1. cubic germanium selenide: r2SCAN calculated density 5.684 g cm⁻³, average distance from each atom to its closest neighbor 2.808 Å, lattice parameter a 5.616 Å, mean distance d_avg of the 6 nearest atoms from the Se site 2.808 Å [expt.: a = 5.73 Å (high-temperature cubic B1); GeSe (orthorhombic, Pnma): density = 5.6 g/cm³ (298 K)]
2. marcasite-type iron diselenide, -1% biaxial strain in the (010) plane: SevenNet-l3i5 (machine-learned potential) mean atomic volume 16.5 Å^3/atom [expt.: unstrained FeSe2 (Pnnm): volume = 16.48 Å³/atom (50 K, diffraction)]